Calculated properties

## ordered GeS<sub>0.5</sub>Se<sub>0.5</sub> (No. 26), sheet, 1 layer
HSE06@PBE results
calculated lowest direct bandgap: 1.952 eV
experimental value: bulk GeS0.5Se0.5 (alloy, Pnma): smallest direct gap 1.38 eV (polarised absorption and photoreflectance)

## CoPdAs (No. 62)
PET-OMat-S (machine-learned potential) results
remark: without LO-TO splitting
highest optical phonon frequency at Γ: 289 cm⁻¹